* layered perovskite Sr₂RuO₄: DFT (PBE) a 3.882 Å, lattice parameter c 12.92 Å, volumetric mass density 5.805 g/cm³, average nearest-neighbor distance 2.132 Å, minimum first-shell distance around Ru 1.941 Å, distance from Ru to its farthest first-shell neighbor 2.098 Å; vs expt.: a = 3.864, c = 12.716 Å (diffraction), density 5.911 g/cm³ (K2NiF4 type)